Calculated properties

EAM (force field) predicts that Ni$_3$Cu (No. 166) has a volume of 11.1 Å³ per atom.

WC gives InGa3P4 (Pm) a volume of 21.8 Å³ per atom.

GGA-PBEsol predicts that A15 Ti3Ir (Pm-3n) (+2.4% biaxial strain in the (001) plane) has a volume of 15.4 Å³ per atom. As measured, unstrained Ti3Ir (Pm-3n) has a volume of 15.71 Å³/atom (diffraction).

SCAN gives ordered Al$_{0.5}$In$_{0.5}$O (No. 107) a volume of 14.9 Å³ per atom.

r2SCAN meta-GGA predicts that W$_4$NbMo$_3$ (No. 8) has a volume of 16.0 Å³ per atom.

PET-MAD-S 1.6 (machine-learned potential) gives CsRbH$_2$Po$_2$ (No. 38) a volume of 35.7 Å³ per atom.

r2SCAN meta-GGA gives potassium calcium bromide (No. 63) ((001)-plane biaxial strain: -1.5%) a volume of 31.7 Å³ per atom.

DFT-LDA gives V$_3$W (No. 123) a volume of 13.3 Å³ per atom.